First-principles data

At the LDA level, cesium hydrosulfide (space group P2$_{1}$/m) shows a lowest zone-center optical phonon frequency (negative if imaginary) of -156.3 1/cm.

According to PBEsol, AlScCO (space group R$\bar{3}$m) has a lowest zone-center optical phonon frequency (negative if imaginary) of 129.9 1/cm, a directionally averaged lattice thermal conductivity κ$_{L}$ at 300 K of 17.08 W/(m K), a phonon thermal conductivity κ$_{ph}$ in the plane normal to c at 300 K of 18.45 W/(m K), a lattice thermal conductivity parallel to c (300 K) of 14.34 W/(m K) and a lattice thermal conductivity (κ$_{xx}$ + κ$_{yy}$ + κ$_{zz}$)/3 at 300 K with one isotope per element of 17.09 W/(m K).

At the CHGNet 0.3.0 (machine-learned potential) level, Al$_{2}$Co$_{3}$Ge$_{2}$ (space group Immm) shows a lowest zone-center optical phonon frequency (negative if imaginary) of 61.60 1/cm.

At the HSE06 level, RhIrHfMg (space group F$\bar{4}$3m) shows a lowest zone-center optical phonon frequency (negative if imaginary) of 160.6 1/cm.

At the PET-MAD-S 1.6 (machine-learned potential) level, In3Al2P4Sb (space group R3m) (on the lattice of In3Al2As4Sb) shows a lowest zone-center optical phonon frequency (negative if imaginary) of 35.97 1/cm.

According to r2SCAN+rVV10, ordered Hf$_{0.5}$Ti$_{0.5}$Te$_{3}$ (space group Pm) has a lowest zone-center optical phonon frequency (negative if imaginary) of 36.01 1/cm.

According to r2SCAN, ZnCd$_{2}$S$_{2}$Te (space group P3m1) has a lowest zone-center optical phonon frequency (negative if imaginary) of 31.71 1/cm.

At the HSE06+D3 level, CIN (space group R3m) (1 GPa) shows a lowest zone-center optical phonon frequency (negative if imaginary) of 154.4 1/cm.

At the r2SCAN level, Na4BaP2 (space group R-3m) shows a lowest zone-center optical phonon frequency (negative if imaginary) of 66.43 1/cm, a mean clamped-ion dielectric constant of 6.892 and a static refractive index n(0) averaged over directions of 2.625.

At the HSE06+D3 level, WSSe (space group P-6m2) (+1.2% shear strain between [1-100] and [0001]) shows a lowest zone-center optical phonon frequency (negative if imaginary) of 21.10 1/cm.

According to SevenNet-0 (machine-learned potential), ZnAuY$_{4}$ (space group P4/mmm) has a lowest zone-center optical phonon frequency (negative if imaginary) of 35.82 1/cm.

According to r2SCAN, Lu$_{2}$O$_{2}$Te (space group P$\bar{3}$m1) ((10$\bar{1}$0) plane strained biaxially by -0.5%) has a lowest zone-center optical phonon frequency (negative if imaginary) of 99.73 1/cm.

At the HSE06 level, NiPtPb2 (space group P-3m1) shows a lowest zone-center optical phonon frequency (negative if imaginary) of 96.44 1/cm.

At the PET-MAD-S 1.6 (machine-learned potential) level, PbGe3 (space group Cmcm) (remark: metallic, and in good metals electrons carry most of the heat; the lattice part leaves out scattering by electrons, so may be too high) shows a lowest zone-center optical phonon frequency (negative if imaginary) of 33.85 1/cm, a directionally averaged lattice thermal conductivity κ$_{L}$ at 300 K of 13.05 W/(m K) and a lattice thermal conductivity (κ$_{xx}$ + κ$_{yy}$ + κ$_{zz}$)/3 at 300 K with one isotope per element of 13.42 W/(m K).

At the r2SCAN+D3(BJ) level, HfSeTe (space group P3m1) (+2% biaxial strain in the (0001) plane) shows a lowest zone-center optical phonon frequency (negative if imaginary) of 91.20 1/cm.

In experiments on BiMgK (P4/nmm) at ambient pressure, the thermal conductivity is 3.4 W/(m K) (single crystal, in the basal plane, 300 K, steady-state heater and sink) and the thermal conductivity is 0.929 W/(m K) (single crystal, along c, 300 K, steady-state heater and sink). At the PBEsol level, BiMgK (space group P4/nmm) (4 GPa) shows a lowest zone-center optical phonon frequency (negative if imaginary) of 57.70 1/cm, a directionally averaged lattice thermal conductivity κ$_{L}$ at 300 K of 5.241 W/(m K), a phonon thermal conductivity κ$_{ph}$ in the plane normal to c at 300 K of 6.658 W/(m K), a lattice thermal conductivity parallel to c (300 K) of 2.407 W/(m K) and a lattice thermal conductivity (κ$_{xx}$ + κ$_{yy}$ + κ$_{zz}$)/3 at 300 K with one isotope per element of 5.352 W/(m K).